Measurements on Ca2SiO4 (Pnma) find a formation enthalpy of -2318 kJ/mol (γ (calcium olivine), 298 K). According to DFT-r2SCAN, γ-calcium orthosilicate in Pnma has a formation energy of -3.3 eV per atom.
At the HSE06+D3(BJ) level, CuBrCl in P2/m shows a total magnetic moment per atom of 0.3 Bohr magnetons per atom.
At the DFT-r2SCAN level, Cu4PtNb in F-43m (-1.6% (110) biaxial strain) shows a calculated band gap Eg of 0.0 eV.
In experiments on Cs2AgInCl6 (Fm-3m), the highest zone-centre phonon is 298 cm⁻¹ (powder, Raman spectroscopy). According to DFT-r2SCAN, caesium silver indium chloride double perovskite (remark: without LO-TO splitting) has a highest optical phonon frequency at Γ of 282 1/cm.
At the DFT-r2SCAN level, NbCo2Ti in Fm-3m shows a ρ_calc of 7.675 g cm⁻³, a mean nearest-neighbor separation of 2.629 Å, a cell parameter a of 6.072 Å and a ⟨d⟩ from the Ti site to its 8 NNs of 2.629 Å.
Measurements on unstrained Pd (Fm-3m) find a volume of 14.75 Å³/atom (diffraction). At the PET-OMat-S (machine-learned potential) level, fcc palladium (+0.8% (110) biaxial strain) shows a V/N of 15 Å3/atom.
At the r2SCAN+rVV10 level, Hf2ZrSe4Te2 in P3m1 shows a bulk elastic modulus of 31 GPa.
At the PET-OMAD-S (machine-learned potential) level, ordered In0.5Ga0.5N in P3m1 (pressure: 1.5 GPa) shows a V/N of 13 Å3/atom.
At the DFT-r2SCAN level, TaRuRhGa in F-43m (on the lattice of ZrRuRhGa) (remark: without LO-TO splitting) shows a highest optical phonon frequency at Γ of 168 1/cm.
At the HLE17 level, HfS2Br2 in P-1 shows a calculated band gap Eg of 1.9 eV.
At the DFT-r2SCAN level, BiLi2SbO4 in P2/m shows a ρ_calc of 6.508 g cm⁻³, a mean nearest-neighbor separation of 2.309 Å, a cell parameter a of 5.534 Å, a b of 3.423 Å, a cell parameter along the c axis of 5.852 Å and an angle β between the conventional lattice vectors a and c of 109.8 deg.
At the revPBE0 level, CdB2GeO6 in R-3 (remark: without LO-TO splitting) shows a highest optical phonon frequency at Γ of 1252 1/cm.
According to DFT-HSE06, SnHfO4 in Cmmm has a V/N of 12 Å3/atom.
At the rev-vdW-DF2 level, ordered Ba2SiSe1.5S2.5 in P1 shows an effective mass of electrons of 0.60 m_e.
According to PET-OMAD-S (machine-learned potential), Nb2Mg2O7 in C2/m (remark: without LO-TO splitting) has a highest optical phonon frequency at Γ of 904 1/cm.
According to DFT (LDA), AgCo7 in Fm-3m has a total magnetic moment per atom of 1.4 Bohr magnetons per atom.
At the r2SCAN+rVV10 level, In3NO3 in R-3m shows a V/N of 14 Å3/atom.
At the DFT-r2SCAN level, Be3Zn3S5Se in P3m1 (+2% biaxial strain in the (0001) plane) shows a V/N of 18 Å3/atom.
At the DFT-r2SCAN level, AlGaBaTe4 in P4/nbm shows a cell parameter a of 8.615 Å, a cell parameter along the c axis of 6.763 Å, a ρ_calc of 4.926 g cm⁻³ and a mean nearest-neighbor separation of 2.779 Å.
According to DFT-r2SCAN, Pd2K4SO5 in Cm (remark: doubtful: the cell and its end members may not have kept one structure) has an energy of mixing ΔE_mix (reference states: K2PdO3 and K2PdS3, both in space group C2/m) of 53.35 meV per atom.
According to mBEEF, Cr4MnCoSe8 in F-43m (remark: not the ground state) has a total magnetic moment per atom of 1.4 Bohr magnetons per atom.
At the rVV10 level, Sn2TiS6 in C2/m (on the lattice of Sn2TiSe6) (remark: without LO-TO splitting) shows a highest optical phonon frequency at Γ of 280 1/cm.
At the DFT (LDA) level, Zn6S2TeSe3 in P1 (+0.75% axial strain in the [001] direction) shows a calculated Eg^dir of 1.314 eV.
When unstrained ZrC (Fm-3m) is measured, the zone-centre TO phonon is 13 THz (zone-centre optical mode, TO and LO not distinguished). According to DFT-HSE06, rock salt zirconium(IV) carbide in Fm-3m (+3% (110) biaxial strain) (remark: without LO-TO splitting) has a highest optical phonon frequency at Γ of 409 1/cm.